Computed values

When costibite CoSbS in Pmn21 is calculated with PBEsol, the density of states within about 0.2 eV of the Fermi level is 0.190 states/eV per atom. We ran PBE on Ba4HgCdSn2 in R-3m and found that its lowest optical phonon at the zone centre (negative if imaginary) is 31.33 cm⁻¹. When the (11-20) surface of alpha-MoB2 in P6/mmm (7.6 Å film) is calculated with r2SCAN+rVV10, the work function is 5.32 eV. When beta-HgS in F-43m is calculated with AM05 (remark: doubtful), the shear modulus (Hill average) is 13.84 GPa, the Young's modulus (Hill average) is 38.45 GPa, the elastic constant C11 is 66.46 GPa, the elastic constant C12 is 53.47 GPa, the elastic constant C44 is 22.83 GPa and the Poisson's ratio (Hill average) is 0.389. In the lab, it shows a C11 of 81.3 GPa (β, 300 K), a C12 of 62.2 GPa (β, 300 K) and a C44 of 26.4 GPa (β, 300 K). We ran RPBE on a P-on-Si substitution (PSi) (site 1 of 3) in 6H-SiC in P63mc (1 in 24) (remark: doubtful: it includes the strain energy of another functional's geometry) and found that its substitution energy is 1.94 eV. When a B-on-Al substitution (BAl) (next to 4 Ag and 8 Al) in Ag3 Al4 in I4/mmm (1 in 20) is calculated with r2SCAN, the substitution energy is 1.88 eV. When a Bi-on-Sn substitution (BiSn) in Cd1 O3 Sn1 in R32 (1 in 6) is calculated with r2SCAN (remark: doubtful), the net spin moment of the cell is 0.125 μB and the largest spin moment on one atom is 0.021 μB. When a Cl-on-Se substitution (ClSe) (next to 3 W) in Se2 Ta1 Te2 W1 in P3m1 (1 in 8) is calculated with r2SCAN, the density of states within about 0.4 eV of the Fermi level is 0.464 states/eV per atom. We ran LDA on Sn substituting for Sc in TlScS2 in P63/mmc (under +1% of biaxial strain in the (0001) plane, 1 in 8) (remark: doubtful: the moment doesn't fit the electron count, so bands are partly filled on this k-mesh) and found that its net spin moment of the cell is 0.593 μB and its largest spin moment on one atom is 0.138 μB. When alpha-PbO2(100) (10.1 Å film) is calculated with r2SCAN, the ionization energy is 8.05 eV. When Co1 Cu1(100) in C2/m (8.2 Å film) is calculated with PBE, the density of states within about 0.2 eV of the Fermi level is 0.896 states/eV per atom, the spin polarisation near the Fermi level is -63.09 % and the largest spin moment on one atom is 1.710 μB. We ran r2SCAN on marcasite-type RuTe2(010) in Pnnm (16.0 Å film) and found that its ionization energy is 4.70 eV. When AlB5N6 in P31m is calculated with r2SCAN, the calculated widest gap near the Fermi level is 5.704 eV and the calculated gap between filled and empty levels is 5.704 eV. We ran PBE on a Li-on-Na substitution (LiNa) (site 1 of 2) in Ag2 Cl5 Na3 in C2/m (1 in 9) and found that its lattice constant a is 6.946 Å, its lattice constant b is 4.010 Å, its lattice constant c is 16.20 Å, its mean distance from the doped site to its 6 nearest neighbours is 2.701 Å and its change in volume per atom is -1.563 %. We ran PBEsol on a Ni-on-Co substitution (NiCo) in As2 Ca1 Co2 in I4/mmm (1 in 10) and found that its density of states within about 0.4 eV of the Fermi level is 0.651 states/eV per atom, its spin polarisation near the Fermi level is 0.02 %, its net spin moment of the cell is 6.271 μB and its largest spin moment on one atom is 0.678 μB. When hexagonal Pd2Ge in P-62m is calculated with PBE, the density of states within about 0.4 eV of the Fermi level is 0.222 states/eV per atom. We ran PBEsol on ordered Mg0.25Zn0.75O in Cm and found that its mean electron mass is 0.20 m_e. We ran r2SCAN on a neutral Sb vacancy (VSb) (4-fold site) in Ag1 La1 Sb2 in P4/nmm (32-atom cell) and found that its mean outward shift of the defect site's first shell of neighbours is -0.214 Å and its largest shift of a host atom is 0.215 Å. When ordered Cd0.5Hg0.5S in P3m1 is calculated with PBE, the volume is 26.9 Å³/atom. When Au substituting for Cu in CoCuAl3 in P3m1 (1 in 6) is calculated with PBEsol, the density of states within about 0.4 eV of the Fermi level is 0.312 states/eV per atom. When Ge3Si in Cm is calculated with PBE, the lattice constant a is 13.31 Å, the lattice constant b is 4.021 Å, the lattice constant c is 11.34 Å and the β of the conventional cell is 115.2 °. We ran PBEsol on CCTO (CaCu3Ti4O12) (remark: doubtful) and found that its largest spin moment on one atom is 0.001 μB. Experimentally, it has an ordered moment of 1 μB (perovskite-like, powder, for Cu, neutron diffraction). We ran PBE on Ba1 Nb2 O6 in P-31m and found that its energy of formation is -2.87 eV/atom. We ran PBE on O4 Ti1 V1(100) in I-4m2 (3.8 Å film) and found that its surface energy is 0.39 J/m2. When a thin (001)-oriented layer of Co (about 14 Å thick, with Ni for the outermost Co) is calculated with PBE, the density of states within about 0.2 eV of the Fermi level is 1.212 states/eV per atom, the spin polarisation near the Fermi level is -75.50 % and the largest spin moment on one atom is 1.651 μB. We ran PBEsol on the (11-20) surface of InBP2 in R3m (3.6 Å film) and found that its ionization energy is 5.40 eV. When a neutral B interstitial in delta-Pd2Al3 in P-3m1 (30-atom cell) is calculated with r2SCAN, the density of states within about 0.4 eV of the Fermi level is 0.244 states/eV per atom. When Al2 Ni1 Ta1 in I-4m2 is calculated with LDA, the volume is 14.1 Å³/atom. We ran rVV10 on a thin (10-10)-oriented layer of Cd1 Se1 (about 8 Å thick) and found that its ionization energy is 5.78 eV. When an ultrathin sheet of S3 Ti1 in P21/m (3 layers) is calculated with PET-OMAD-S+D3(BJ) (machine-learned potential), the cleavage energy is 0.70 J/m2. We ran PET-OMAD-S (machine-learned potential) on wurtzite BP and found that its volume is 11.6 Å³/atom. In experiments on BP (F-43m), the volume is 11.77 Å³/atom (diffraction). When a neutral Ti-on-Zr antisite in CrTiZrN3 in P3m1 (24-atom cell, from the pure elements) is calculated with PET-OMat-S (machine-learned potential), the defect formation energy is 0.01 eV.